First-principles data

We ran r²SCAN on Y4SrBa2O9 in R32, No. 155 and found that its density is 5.37 g/cm³, its energy above competing phases is 12 meV/atom and its cohesive energy is 6.49 eV/atom.
We ran r²SCAN on indium sulfide bromide in P2_1/c, No. 14 and found that its computed least direct gap is 2.78 eV.
We ran r²SCAN on Al4RuGdGe2 in R-3m, No. 166 (remark: the magnetic order is undecided) and found that its largest atomic moment is 7.05 μB, its magnetisation is 0.00 T, its size of the spin polarisation at Fermi level is 0.0 % and its lead of parallel spins over the best other order is -2 meV per magnetic atom.
When LiAcTe2 in Fm-3m is calculated with GGA-PBE, the density is 6.54 g/cm³, the energy above competing phases is 186 meV/atom and the cohesive energy is 3.75 eV/atom.
We ran the RPA on formation and cohesion (on PBEsol's orbitals) on D022-TiGa3 in I4/mmm (remark: from hcp Ti) and found that its formation energy by the RPA is -0.40 eV per atom.
When 3R-silver chromite is calculated with r2SCAN+U+rVV10, the density is 6.74 g/cm³ and the energy above competing phases is -80 meV/atom. As measured, it has a density of 6.63 g/cm³ (delafossite type).
When TlLu(CO3)2 in R-3 is calculated with PBE0, the volume is 14.9 Å³/atom.
We ran r2SCAN linear response on ReLi2O3 in P4/mmm, No. 123 and found that its magnon bandwidth by linear response is 364 meV, its Curie-Weiss temperature by linear response is -1184 K and its magnon speed by linear response is 131.0 km/s.
We ran GGA-PBE on BaRu4As12 in Im-3 and found that its net moment is 0.00 μB/atom.
We ran r²SCAN on CeNi2GeP in I4mm and found that its volume is 15.5 Å³/atom.
We ran r2SCAN+rVV10 on Mn3Cl8 in R-3m, No. 166 and found that its energy of formation is -1.32 eV/atom.
We ran GGA-PBE on AuBa in Pnma, No. 62 and found that its volume is 34.2 Å³/atom. In the lab, it shows a volume of 32.83 Å³/atom (diffraction).